Simulation summary

* Ra2Pb(BO3)2 in C2/m: r²SCAN calculated bandgap 3.25 eV
* NaMg(HCO2)3 in P213: r²SCAN mass density 1.66 g/cm^3, formation energy ΔE_cp relative to the most competing phases 111 meV per atom, atomisation energy per atom 4.97 eV atom⁻¹
* CsI2O5F in Cm: r2SCAN+rVV10 (remark: without LO-TO splitting) highest optical phonon frequency at Γ 842 1/cm
* Na2As2SeS3 in P1: an optimally tuned hybrid (PBE-based) tuned percentage of short-range HF exchange 37.5 %, quadratic spread of the Wannier function used to tune the functional 2.21 Å²
* LiSbTe2 in R-3m: r²SCAN high-frequency dielectric constant ε_∞ (r2SCAN) 17.24
* LiPd2Ag2 in R-3m: r²SCAN net magnetization 0.00 μB per atom
* Li2ZrBr6 in P-31m: HSE calculated bandgap 3.78 eV
* PdGe2Se2S2 in P2/m: r2SCAN+rVV10 mass density 4.83 g/cm^3, formation energy ΔE_cp relative to the most competing phases 38 meV per atom, atomisation energy per atom 3.80 eV atom⁻¹
* Cs2As4O7 in Pmma: the Bethe-Salpeter equation (on r2SCAN's bands) Bethe-Salpeter binding energy E_b of the first singlet exciton 0.960 eV, energy offset ΔE of the lowest optically bright exciton from the lowest singlet state 0.000 meV, energy of the first non-dark singlet exciton relative to the lowest singlet 0.000 meV, total oscillator strength of the lowest bright exciton 0.25 per nm³, lowest bright exciton oscillator strength for optimally polarised light 0.7 per nm³, ΔE_ST 541.4 meV
* ZnCl2 in Pna21: r2SCAN+D4 with independent particles and r2SCAN+D4's gap, at long wavelengths zero-frequency birefringence at the independent-particle level 0.005, n(0) (IPA) 1.79; vs lab value: ZnCl2 (α, I-42d): refractive index = 1.713 (at 589 nm, higher of two principal indices)
* orthoenstatite-type MgGeO3: HSE calculated bandgap 4.99 eV; vs lab value: optical gap = 5.68 eV (polycrystal, 295 K, diffuse reflectance)
* Zr2Cu2In in P4/mbm: r²SCAN net magnetization 0.00 μB per atom
* KIO3 in Pna21: r²SCAN ΔH_f -0.99 eV atom⁻¹; vs lab value: KIO3 (P1): formation enthalpy = -121.69 kcal/mol (298 K)
* EuZnCl4 in I41/a: r2SCAN+rVV10 (remark: the magnetic order is undecided) net magnetization 1.17 μB per atom
* KBr3 in Pnnm: r2SCAN+rVV10 ΔH_f -1.00 eV atom⁻¹
* La3SnB in Pm-3m: r2SCAN+rVV10 mean atomic volume 29.8 A^3/atom
* Se5O4 in P2, element: Se: r2SCAN, with a core hole mean E_B(Se 3d5/2) with the core hole included 56.01 eV, ΔE_B of Se 3d5/2 (max − min over sites) 4.37 eV
* Y2Al in Pnma: r2SCAN, from the Fermi surface directionally averaged Drude plasma energy 2.34 eV
* La3NS3 in Pnma: r²SCAN (remark: without LO-TO splitting) highest optical phonon frequency at Γ 504 1/cm
* Sr2ZrTiO6 in P21/c: HSE calculated direct band gap 4.28 eV
* SrUON2 in Imma: HSE calculated direct band gap 1.97 eV
* Na2Sr3O4 in R-3m: the Bethe-Salpeter equation (on r2SCAN's bands) Bethe-Salpeter binding energy E_b of the first singlet exciton 0.608 eV, ΔE_ST 145.2 meV
* SrTlIn2 in P4/mmm: r2SCAN+rVV10, for the best-conducting or the mean polarisation lowest plasmon energy (best-conducting or mean polarization) 10.77 eV
* marcasite-type OsSb2, temperature: 300: Boltzmann equation in PBEsol directionally averaged lattice thermal conductivity κ_l at 300 K from the phonon BTE with PBEsol force constants 24.76 W/m·K